PBE gives a sheet of CoNiBr4 (+1.5% biaxial strain in its plane) an IP of 6.14 eV. PET-OMat-S (machine-learned potential) predicts that tetragonal In₄N₅Y (I4/mmm) (remark: without LO-TO splitting) has a highest phonon wavenumber at q = 0 (without LO–TO splitting) of 535 cm⁻¹. rSCAN predicts that a nanosheet of S₈Sn₃Zr has an electron band mass of 0.37 m0. PBE predicts that CaTl2Si2 (P4mm) (+0.5% biaxial strain in the (110) plane) has a mean atomic volume of 30.2 Å^3/atom. PBEsol predicts that rhombohedral nickel subselenide (-1% isotropic strain within the (0001) plane) (remark: without LO-TO splitting) has a highest phonon wavenumber at q = 0 (without LO–TO splitting) of 296 cm⁻¹. r2SCAN gives CuAlTi2O6 (R3) (+2.4% biaxial strain in the (0001) plane) a mean atomic volume of 10.1 Å^3/atom. PBE gives rhombohedral NiPt (R3̄m) (-1% isotropic strain within the (0001) plane) (remark: doubtful) a strain energy of 3.816 meV per atom. Tersoff (force field) predicts that monoclinic ordered Si₀.₅Ge₀.₅ (Cm) has a mean atomic volume of 21.3 Å^3/atom. PBEsol predicts that tetragonal C₂TaZr (P4/mmm) (biaxially strained by +1.6% in the (001) plane, cell otherwise fixed) has an average DOS within approximately ±0.2 eV of the Fermi level of 0.291 states/eV per atom, an average Fermi velocity of 7.423 10⁵ m/s, a strain energy of 12.78 meV per atom and an average of the two in-plane principal stresses (tension taken as positive) of 10.74 GPa. PBEsol gives rhombohedral GaN₅Sc₃Y (R3m) a formation energy of -1.61 eV/atom. HSE06@PBE gives vacancy-ordered double perovskite cesium hexaiodoplatinate(IV) (+2.4% isotropic strain within the (111) plane) a theoretical direct band gap of 1.389 eV. Measurements on unstrained Cs2PtI6 (Fm-3m) find an optical gap of 1.3 eV (powder, UV-vis-NIR with integrating sphere). LDA predicts that rhombohedral ordered Mg₀.₄Zn₀.₆O (R3̄m) has a mean atomic volume of 9.2 Å^3/atom. vdW-DF gives cubic ferrous disulfide a compression modulus of 133 GPa. As measured, it has a bulk modulus of 143 GPa (pyrite, from measured single-crystal elastic constants). GFN1-xTB (tight binding) gives GaAl5As6 (Pmm2) (+3% biaxial strain in the (001) plane) a mean atomic volume of 22.5 Å^3/atom. PBEsol predicts that monoclinic Pt₆Si₅ (P2₁/m) (uniaxial strain ∥ [010]: -1%) has an average DOS within approximately ±0.4 eV of the Fermi level of 0.163 states/eV per atom, a strain energy of 0.604 meV per atom and a σ_uniaxial (tensile > 0) of -1.383 GPa. PBE+D3(BJ) gives trigonal MoS₃SeV (P3m1) (-2.4% isotropic strain within the (0001) plane) a theoretical band-gap energy of 0.00 eV. HSE06@PBE predicts that fluorite CdF2 (Fm-3m) has a theoretical band-gap energy of 4.94 eV. When CdF2 (Fm-3m) is measured, the band gap is 8.0 eV (approximate). LDA predicts that monteponite (cadmium monoxide) has a mean atomic volume of 12.6 Å^3/atom. Measurements on it find a volume of 12.95 Å³/atom (diffraction). PBEsol predicts that Co3PdPt2 (P3m1) has a magnetic moment per atom of 1.06 μB per atom. PBE predicts that trigonal Ge₄LiNaO₆ (P3̄m1) has a mean atomic volume of 13.4 Å^3/atom. PBEsol predicts that orthorhombic ordered TiSi₀.₅Ge₀.₅ (Pmmm) (uniaxial strain ∥ [100]: +1.6%) has a theoretical band-gap energy of 0.00 eV. SevenNet-0 (machine-learned potential) gives rock-salt vanadium monohydride (Fm3̄m) (remark: doubtful: the cell is unstable against strain in DFT) an elastic tensor component C11 of 162.0 GPa, an elastic tensor component C12 of 203.2 GPa and an elastic tensor component C44 of 81.92 GPa. PBEsol gives 6H-SiC (P63mc) (+1.5% uniaxial strain along [0001]) a lattice parameter along the a axis of 3.080 Å, a lattice constant c of 15.38 Å, a volumetric mass density of 3.163 g/cm³, a mean distance to the closest neighbouring atom of 1.892 Å, a smallest first-neighbour distance of carbon of 1.892 Å and a longest center-to-vertex distance in the C coordination polyhedron of 1.919 Å. Measurements on unstrained SiC (hexagonal, P63mc) find a = 3.073, c = 15.118 Å. Measurements on unstrained SiC (α (6H), P63mc) find a density of 3.2 g/cm³. LAK gives orthorhombic AsNbPTa (Imm2) (biaxially strained by -3.6% in the (010) plane, cell otherwise fixed) a theoretical band-gap energy of 0.00 eV. PBE predicts that trigonal ClI₂Na₃ (P3̄m1) (-1.5% isotropic strain within the (0001) plane) has a total (electronic + ionic) dielectric constant of 7.7. AM05 predicts that rhombohedral FeNi (R3̄m) has a magnetic moment per atom of 1.55 μB per atom. In the lab, Fe0.5Ni0.5 (alloy, Fm-3m) shows a saturation moment per atom of 1.69 μB (experimental value quoted from Swartzendruber et al.). mBJ gives In2GaAlO6 (Cm) a theoretical direct band gap of 3.864 eV. LDA predicts that monoclinic MoS₈Sn₂V (C2/m) has an average DOS within approximately ±0.4 eV of the Fermi level of 0.499 states/eV per atom. PBEsol predicts that monoclinic Cu₃In₂O₆Sc (C2/m) has a mean atomic volume of 13.4 Å^3/atom. PET-MAD-S 1.6 (machine-learned potential) predicts that trigonal AlAsIn₂P₂ (P3m1) has a compression modulus of 66 GPa. GFN1-xTB (tight binding) predicts that cubic ordered GaSb₀.₂₅As₀.₇₅ (P4̄3m) (uniaxial strain ∥ [110]: -3%) has a mean atomic volume of 25.0 Å^3/atom. PBE+D3(BJ) predicts that A-lanthanum sesquioxide (remark: without LO-TO splitting) has a highest phonon wavenumber at q = 0 (without LO–TO splitting) of 439 cm⁻¹. Experiment gives La2O3 (P-3m1) a highest zone-centre phonon of 408 cm⁻¹ (single crystal, Raman spectroscopy).